PET-OMat-S (machine-learned potential) predicts that rhombohedral CoNi₃ (R3̄m) (uniaxial strain ∥ [0001]: -1%) has a volume per atom of 10.7 Å³/atom.
PET-OMat-S+D3(BJ) (machine-learned potential) gives hexagonal ScB₅N₆ (P6̄2m) a lowest zone-center optical phonon frequency (negative if imaginary) of -337.9 1/cm.
WC predicts that monoclinic HfTi₂NiSi₄ (Pm) has a DOS at E_F of 0.568 states/eV per atom.
GGA-PBE predicts that fcc Ag has a volume per atom of 17.9 Å³/atom. In experiments on it, the volume is 17.05 Å³/atom (293 K, diffraction).
GW (G0W0@PBE) predicts that trigonal HgTe (P3₂21) has a theoretical E_g^dir of 0.921 eV. In experiments on HgTe (zincblende, F-43m), the band gap is 0.0 eV (298 K, zero-gap, direct).
BLYP predicts that cubic ordered NaBr₀.₇₅Cl₀.₂₅ (Pm3̄m) (at 1.5 GPa) has a harmonic mean of the directional hole effective masses of 1.091 m_e.
GFN1-xTB (tight binding) predicts that monoclinic ZrMoS₄ (Cm) (remark: doubtful: it relaxed to a cell whose proportions differ from the given one's by over 8%) has a Hill-averaged shear modulus G_H of 18.97 GPa, an aggregate Young's modulus Y (VRH) of 50.56 GPa and a Poisson's ratio (Hill) of 0.333.
HSE06@PBE gives monoclinic ordered Mg₀.₂Zn₀.₈O (Cm) ((100) biaxial strain, ε = +0.5%) a theoretical bandgap of 2.89 eV. As measured, Mg0.2Zn0.8O (wurtzite, P63mc) has a band gap of 3.58 eV (film, 300 K, UV-Vis transmittance and reflectance).
PW91 predicts that tetragonal MoVN₂ (P4/mmm) has a theoretical bandgap of 0.00 eV.
PET-OMAD-S (machine-learned potential) predicts that tetragonal Ga₂AlPAs₂ (I4̄m2) ((100) biaxial strain, ε = -2.4%) has a strain-induced change in total energy of 11.63 meV atom⁻¹ and a ⟨σ_∥⟩ (tension positive) of -3.594 GPa.
MACE-MPA-0 (machine-learned potential) gives AgCaLaTeO6 (F-43m) a volume per atom of 14.4 Å³/atom.
EAM (force field) predicts that TiCuW2 (R3m) has a lowest zone-center optical phonon frequency (negative if imaginary) of 59.93 1/cm.
vdW-DF predicts that trigonal ordered NbS₀.₅Se₁.₅ (P3m1) has a volume per atom of 24.1 Å³/atom.
r²SCAN gives WRu3O8 (Pmmm) (+1% biaxial strain in the (001) plane) a theoretical bandgap of 0.00 eV.
GGA-PBE gives a 2D sheet of PbSeO₃ (biaxial in-plane strain ε = +1.5%) an electron band mass of 1.22 m_e.
GGA-PBEsol gives rhombohedral ordered Cd₀.₅Hg₀.₅ZrS₃ (R32) ((0001) biaxial strain, ε = -0.8%) a volume per atom of 21.9 Å³/atom.